Computed values

We ran GGA-PBEsol on cubic Ni4LuGe (F-43m) (remark: without LO-TO splitting) and found that its highest phonon wavenumber at q = 0 (without LO–TO splitting) is 361 1/cm.

When tetragonal Al4CuRh3 (P4/mmm) is calculated with LAK, the DOS within ~0.2 eV of E_F is 0.213 states/eV per atom.

We ran r²SCAN on SiGe3 (R3m) (+1.5% biaxial strain in the (0001) plane) (remark: without LO-TO splitting) and found that its highest phonon wavenumber at q = 0 (without LO–TO splitting) is 401 1/cm.

When orthorhombic Pb2BaO3 (Imma) is calculated with SevenNet-l3i5 (machine-learned potential) (remark: without LO-TO splitting), the highest phonon wavenumber at q = 0 (without LO–TO splitting) is 471 1/cm.

When rhombohedral TlRb2NaBr6 (R-3) is calculated with GGA-PBEsol, the frequency of the lowest Γ-point optical mode (negative values denote imaginary frequencies) is 14.74 1/cm, the direction-averaged optical dielectric constant is 3.797 and the isotropically averaged refractive index n(λ → ∞) is 1.949.

When cubic TlNiCoMn (F-43m) (at the lattice parameters of MnCoNiSn) is calculated with r²SCAN, the magnetic moment per atom is 1.35 μB/atom.

We ran LDA on hexagonal RuLaGe (P6_3/mmc) and found that its DOS within ~0.2 eV of E_F is 0.749 states/eV per atom.

When tetragonal CoRh4 (I4/m) is calculated with MACE-MPA-0 (machine-learned potential), the Voigt–Reuss–Hill shear modulus is 136.5 GPa, the isotropic Young's modulus in the Voigt–Reuss–Hill (VRH) scheme is 349.6 GPa, the second-order elastic constant C11 is 419.9 GPa, the second-order elastic constant C12 is 171.8 GPa, the second-order elastic constant C13 is 203.1 GPa and the second-order elastic constant C33 is 395.1 GPa.

We ran PBEsol+D3 on NaCl-type MgSe ([111] axis strained uniaxially by -1.5%) and found that its total energy per atom referenced to zero strain is 1.651 meV per atom and its σ (uniaxial, tension positive) is -1.686 GPa.

When Rh2O3(II)-type In2O3 (-3% (010) biaxial strain) is calculated with PET-OMat-S (machine-learned potential) (remark: without LO-TO splitting), the highest phonon wavenumber at q = 0 (without LO–TO splitting) is 611 1/cm. When unstrained In2O3 (cubic bixbyite, Ia-3) is measured, the highest zone-centre phonon is 636.2 cm⁻¹ (single crystal, 10 K, Raman spectroscopy).

We ran r²SCAN on MnP-type NiGe ([010] axis strained uniaxially by -3%) and found that its longest Ni–X distance (X = first-shell neighbor) is 2.804 angstrom and its mean transverse strain ε_trans is 1.253 %.

We ran HSE on cubic GaIrHfMg (F-43m) and found that its theoretical band-gap energy is 1.51 eV.

When BaZn2Al2 (P4/mmm) is calculated with optPBE-vdW, the DOS within ~0.2 eV of E_F is 0.420 states/eV per atom.

We ran PBE0 on monoclinic CsI2 (C2/m) and found that its theoretical lowest direct band-gap energy E_dir is 3.315 eV.

When cubic perovskite HgCsF3 is calculated with LDA (VWN), the average electron effective mass is 0.31 m0.

When tetragonal PtMoTi2 (P4/mmm) is calculated with HSE, the theoretical band-gap energy is 0.00 eV.

We ran HSE on tetragonal V2HfN (P4/nmm) and found that its DOS within ~0.2 eV of E_F is 0.623 states/eV per atom.

We ran HSE on Zn6S5Se (C222) and found that its theoretical band-gap energy is 3.17 eV.

We ran r²SCAN on L12 Cu3Al (Pm-3m) and found that its E_form is -0.19 eV atom⁻¹. In the lab, Cu3Al (phase not stated) shows a formation enthalpy of -16.8 kcal/mol (298 K).

We ran GGA-PBEsol on monoclinic Zn2Cd3Se3STe (Cm) and found that its V/N is 25.9 Å³ per atom.

When TaW4Mo (P-3m1) is calculated with HSE (remark: without LO-TO splitting), the highest phonon wavenumber at q = 0 (without LO–TO splitting) is 253 1/cm.

We ran GGA-PBEsol on trigonal PbZr2Ba3O9 (P-3m1) and found that its average electron effective mass is 0.64 m0.

We ran GGA-PBEsol on trigonal Al2NP (P3m1) (-0.8% (11-20) biaxial strain) and found that its V/N is 14.8 Å³ per atom.

When triclinic AuSI (P-1) is calculated with PET-MAD-S 1.6+D3(BJ) (machine-learned potential), the highest Γ-point phonon frequency of the simulation cell is 399.7 1/cm.